At the GGA-PBEsol level, Cd7Se5Te2 (R3m) shows a wavenumber of the lowest-lying optical phonon at the Brillouin zone centre (negative if imaginary) of 16.96 1/cm, a lattice thermal conductivity at 300 K, averaged over x, y and z of 4.024 W/m-K, a κ$_{ph}$(300 K) perpendicular to the c axis of 4.041 W/m-K and an average lattice thermal conductivity of the isotopically pure crystal at 300 K of 4.077 W/m-K.
At the GGA-PBEsol level, HfTiIr$_4$Zn$_2$ (#123) shows a formation energy of -0.68 eV per atom.
At the r²SCAN level, CoAu$_2$CuSn$_2$ (#71) (+1.5% uniaxial deformation along [100]) (remark: not the ground state) shows a density of states within about 0.2 eV of the Fermi energy of 0.432 states/eV per atom, a spin polarization P close to the Fermi level of -34.31 % and a maximum atom-resolved spin moment of 1.890 μ_B.
At the GGA-PBEsol level, ordered CdI$_{1.5}$Cl$_{1.5}$ (#5) shows a computed lowest direct bandgap of 2.390 eV.
At the r²SCAN level, In$_6$PSb$_5$ (#21) (at 1.5 GPa) (remark: without LO-TO splitting) shows a highest optical phonon frequency at Γ of 298 1/cm.
At the SevenNet-0 (machine-learned potential) level, SrAu2In (R-3m) shows an average volume per atom of 26.2 Å3/atom.
At the GFN1-xTB (tight binding) level, GeSi$_2$ (#10) shows an average volume per atom of 22.7 Å3/atom.
According to PET-OMAD-S (machine-learned potential), SrSnSe2 (Cm) (remark: without LO-TO splitting) has a highest optical phonon frequency at Γ of 160 1/cm.
According to AM05, BaAgSn (#187) has a density of states within about 0.2 eV of the Fermi energy of 0.525 states/eV per atom and a ⟨v$_F$⟩ of 4.676 10⁵ m/s.
According to AM05, ordered Ge$_{0.5}$Si$_{2.5}$C (#25) (+1.2% uniaxial deformation along [100]) has a density of states within about 0.2 eV of the Fermi energy of 0.131 states/eV per atom, an E$_{strain}$ of 0.525 meV/atom and a longitudinal stress in uniaxial tension (+) or compression (−) of 0.618 GPa.
At the mBJ level, Sr$_2$MgTeO$_6$ (#12) shows a computed lowest direct bandgap of 4.437 eV.
At the GGA-PBEsol level, BeZn$_4$STe$_4$ (#82) shows a formation energy of -0.46 eV per atom.
As measured, unstrained YSi2 (P6/mmm) has a volume of 17.53 Å³/atom (diffraction). At the optB88-vdW level, tetragonal YSi$_2$ (-1.5% biaxial strain parallel to (110)) shows an average volume per atom of 19.0 Å3/atom.
According to r²SCAN, AgIr2Cu (P4/mmm) has a formation energy of 0.43 eV per atom.
According to GGA-PBEsol, BeOsPb (#107) has a wavenumber of the lowest-lying optical phonon at the Brillouin zone centre (negative if imaginary) of 68.87 1/cm.
According to optB88-vdW, In$_4$N$_2$PAs (#82) (-1.5% biaxial strain parallel to (001)) has a computed VBM–CBM gap of 0.00 eV.